DFT results

Calculations on GaFeMnAs in P21 with SevenNet-0 (machine-learned potential) yield a formation energy from the elements of -0.14 eV/atom.
With PET-OMat-S (machine-learned potential), we obtain for ordered Hf0.5Zr0.5Se2 in R-3m a formation energy from the elements of -1.00 eV/atom.
With rSCAN, we obtain for In10Sb3PAs6 in P1 (remark: doubtful: it includes the strain energy of another functional's geometry) a formation energy from the elements of -0.32 eV/atom.
When GaSb (F-43m) is measured, the formation enthalpy is -41.9 kJ/mol, or -0.217 eV per atom. Calculations on cubic gallium antimonide with LDA yield a formation energy from the elements of -0.12 eV/atom.
Calculations on V3TiO8 in Cm with r2SCAN (remark: doubtful: it includes the strain energy of another functional's geometry) yield a formation energy from the elements of -2.79 eV/atom.
With PET-MAD-S 1.6 (machine-learned potential), we obtain for SnGeBiSb3Te8 in Cm (remark: doubtful: it includes the strain energy of another functional's geometry) a formation energy from the elements of -0.15 eV/atom.
Calculations on Al3CuNi in P-3m1 with r2SCAN yield a formation energy from the elements of -0.45 eV/atom.
Calculations on cubic boron arsenide with PBE yield a formation energy from the elements of 0.00 eV/atom.
Experiment gives NbC (Fm-3m) a formation enthalpy of -138.9 kJ/mol (298 K). Calculations on B1 niobium monocarbide with PBE yield a formation energy from the elements of -0.61 eV/atom.
Calculations on a two-dimensional structure of SnZrS4 in P2/m (1 monolayer) with PET-OMat-S+D3(BJ) (machine-learned potential) yield a formation energy from the elements of -0.96 eV/atom.
Calculations on a sheet of TaMo3Se5S3 with PBE (remark: doubtful: it includes the strain energy of another functional's geometry) yield a formation energy from the elements of -0.77 eV/atom.
With PBE+D3(BJ), we obtain for a two-dimensional structure of NbInP2Br2 in Pm (1 monolayer) a formation energy from the elements of -0.30 eV/atom.
Calculations on ordered Hf0.5Zr0.5MoS4 in Pm with PBE+D3(BJ) yield a formation energy from the elements of -1.16 eV/atom.
Calculations on In2AlGaP3As in Pm with LDA (remark: doubtful: it includes the strain energy of another functional's geometry) yield a formation energy from the elements of -0.30 eV/atom.
Calculations on AlTi3O6 in R3 with vdW-DF2 (remark: doubtful: it includes the strain energy of another functional's geometry) yield a formation energy from the elements of -3.28 eV/atom.
Calculations on 1T-hafnium disulfide in P-3m1 with PBE (remark: doubtful: it includes the strain energy of another functional's geometry) yield a formation energy from the elements of -1.58 eV/atom.
Calculations on CdInAlO4 in R3m with SevenNet-0+D3(BJ) (machine-learned potential) yield a formation energy from the elements of -1.97 eV/atom.
With PBE, we obtain for Mg3ZnO4 in C2/m a formation energy from the elements of -2.37 eV/atom.
Calculations on W5MoC3Si3 in P31m with PBEsol yield a formation energy from the elements of -0.07 eV/atom.
Calculations on NbZrHfN3 in I4mm with PET-OMat-S (machine-learned potential) yield a formation energy from the elements of -1.55 eV/atom.
With SevenNet-0+D3(BJ) (machine-learned potential), we obtain for ordered Hf0.5Zr0.5O2 in P21 a formation energy from the elements of -3.55 eV/atom.
Calculations on Rh2Ni3Y in P6/mmm with PBE (remark: doubtful) yield a formation energy from the elements of -0.31 eV/atom.
Calculations on ordered PbTe0.25Se0.75 in Pm-3m with PET-MAD-S 1.6 (machine-learned potential) yield a formation energy from the elements of -0.62 eV/atom.
With PBE, we obtain for SnGe4Si in Imm2 (remark: doubtful: it includes the strain energy of another functional's geometry) a formation energy from the elements of 0.08 eV/atom.